crystal; space group; theory; V/N [Å³ per atom]; measured
trigonal barium disilicide; P-3m1, No. 164; DFT (PBEsol); 24.6; volume 25.20 Å³/atom (diffraction)